First-principles data

Crystal, Symmetry, Case, Functional, Remark, Result, experimental value
Cu3In2AlO6, C2/m, -, MACE-MPA-0 (machine-learned potential), -, shear modulus (Hill average) 47.89 GPa; Young's modulus (Hill average) 128.1 GPa, -
Hf2TiC3, P-3m1, "neutral carbon vacancy defect (next to 6 Hf), supercell of 24 atoms", r2SCAN, -, density of states within about 0.4 eV of the Fermi level 0.196 states/eV per atom, -
InGaSSe, R3m, "sheet, 2 layers", PBE, doubtful, ionization potential 6.2 eV, -
Cu2Sb-type MnAlGe, P4/nmm, -, LDA, -, magnetic moment 0.7 μB/atom, "net moment = 0.567 μB/atom (extrapolated to 0 K, by magnetisation measurements, on a single crystal)"